| Crystal | Space group | Case | experimental value | Theory | Theoretical band gap [eV] |
|---|---|---|---|---|---|
| LaYO3 | P-3m1 | - | - | DFT-HSE06 | 5.52 |
| B2AsSb | R3m | under biaxial strain of +2.4% in the (0001) plane, other dimensions fixed | - | PBEsol+D3 | 0.71 |
| ordered AgI0.25Cl0.75 | Pm-3m | - | - | vdW-DF-cx | 0.57 |
| SiB | R3m | - | - | DFT-HSE06 | 0.00 |
| ordered PbSe0.5Te0.5 | R3m | - | PbSe0.5Te0.5 (alloy, Fm-3m): band gap = 0.3 eV (300 K, optical gap) | DFT-r2SCAN | 0.81 |
| FrCsAt2 | P4/mmm | - | - | DFT-r2SCAN | 3.32 |
| CaN2Cl2 | C2/m | +1.6% biaxial strain in the (001) plane | - | DD-r2SCANH | 10.00 |
| τ-MnAl | - | - | - | optB88-vdW | 0.00 |
| BeSnSb2 | I-42d | - | - | DFT-r2SCAN | 0.29 |
| Ca3CoC4 | C2/m | +1% biaxial strain in the (100) plane | - | DFT-HSE06 | 0.00 |
| Cs2CdS2 | Ibam | under biaxial strain of +0.8% in the (010) plane | - | r2SCAN+D3(BJ)-ATM | 2.78 |
| SnGeSi4 | P3m1 | at 1 GPa | - | DFT-HSE06 | 0.66 |